With MS2, we obtain for CoAlO3 (R-3) (at 3 GPa) a computed electronic band gap of 2.76 eV.

With PW91, we obtain for Sr2HfPbO6 (I4/m) a computed electronic band gap of 1.78 eV.

Calculations on GeZr2SnO8 (Amm2) with HSE06@PBE yield a computed electronic band gap of 3.15 eV.

With LDA, we obtain for O3-NaTiO2 (R-3m) a computed electronic band gap of 0.00 eV.

With GGA-PBEsol, we obtain for W2MoO9 (P-3m1) (+3% uniaxial strain along [0001], other dimensions held) a computed electronic band gap of 0.24 eV.

With PBE+D3, we obtain for MgCd3Te4 (P3m1) (+1% uniaxial strain along [11-20]) a computed electronic band gap of 1.16 eV.

Calculations on ScCuTe2 (P3m1) (-1% uniaxial strain along [11-20]) with GGA-PBE yield a computed electronic band gap of 0.16 eV.

Calculations on Ge6SSe3Te2 (C2/m) with HSE yield a computed electronic band gap of 0.22 eV.

With HSE, we obtain for Sn2SSe3 (P-3m1) (on the lattice of Mo2SSe3) a computed electronic band gap of 0.00 eV.

With PBE+U, we obtain for Zn2VAsO7 (C2/m) (C2/m order with 100% unlike pairs) a computed electronic band gap of 2.73 eV.

When GaFeO3 (Pna21) is measured, the band gap is 2.7 eV (approximate value, photocatalyst powder). With r²SCAN, we obtain for GaFeO3 (Pm-3m) a computed electronic band gap of 0.00 eV.

Calculations on CsLaO2 (P6_3/mmc) with HSE06@PBE yield a computed electronic band gap of 4.40 eV.

Calculations on ZrTi3Mo4Si8 (C2) (-2.25% uniaxial strain along [100], other dimensions held) with GGA-PBEsol yield a computed electronic band gap of 0.00 eV.

Measurements on InGaO3 (β-Ga2O3 type, C2/m) find a band gap of 3.3 eV (approximate). With PBE0@PBE, we obtain for InGaO3 (P63/mmc) a computed electronic band gap of 3.55 eV.

Calculations on MgZn5O6 (P3m1) (+1% biaxial strain in the (0001) plane) with PBE0@PBE yield a computed electronic band gap of 3.42 eV.

With HSE06@PBE, we obtain for Li5AgCl6 (P-3m1) (-4.5% uniaxial strain along [1-100], other dimensions held) a computed electronic band gap of 5.02 eV.

Experiment gives Fe3C (Pnma) a band gap of 0 eV (a metal, no gap). Calculations on cementite (Fe3C) (Pnma) with WC yield a computed electronic band gap of 0.00 eV.

Calculations on Mg4HfN4 (P-43m) with GW (G0W0@PBE) yield a computed electronic band gap of 3.17 eV.

Calculations on La2ScAlO6 (P4/mmm) (at 6 GPa) with GGA-PBEsol yield a computed electronic band gap of 2.86 eV.

Calculations on Pb3SeO6 (Cmcm) with LDA yield a computed electronic band gap of 1.97 eV.

Calculations on TiSiN (I-4m2) with GGA-PBEsol yield a computed electronic band gap of 0.00 eV.

Calculations on KInCu2O4 (Amm2) with GGA-PBEsol yield a computed electronic band gap of 0.00 eV.

Calculations on Pb3SeTe2 (P-3m1) (at 3 GPa) with HSE06@PBE yield a computed electronic band gap of 0.80 eV.

Calculations on Ga2SeS (R3m) with HSE06@PBE yield a computed electronic band gap of 2.07 eV.

With GGA-PBEsol, we obtain for cubic perovskite CsCaF3 (Pm-3m) a computed electronic band gap of 7.06 eV.

In the lab, GeS (Pnma) shows a band gap of 1.65 eV (orthorhombic, direct). Calculations on alpha-GeS with HSE yield a computed electronic band gap of 1.73 eV.

Calculations on ZnSnO2 (Pm) (at 16 GPa) with GGA-PBEsol yield a computed electronic band gap of 0.00 eV.

With LDA, we obtain for TlMgLaMoO6 (F-43m) a computed electronic band gap of 1.10 eV.

In the lab, unstrained WMoS4 (alloy, P63/mmc) shows a band gap of 1.4 eV (photoluminescence at ambient conditions). With PBE0@PBE, we obtain for WMoS4 (P-6m2) (+2% uniaxial strain along [1-100]) a computed electronic band gap of 1.93 eV.

Calculations on HfMoO5 (Pm) (+3% uniaxial strain along [100]) with GLLB-SC yield a computed electronic band gap of 2.11 eV.

Calculations on Zn2SSe (P-4m2) (+2.4% biaxial strain in the (110) plane, other dimensions held) with revPBE+D3 yield a computed electronic band gap of 1.73 eV.

With HSE06@PBE, we obtain for Ga2Al2SbAs3 (Fmm2) (at 3 GPa) a computed electronic band gap of 1.38 eV.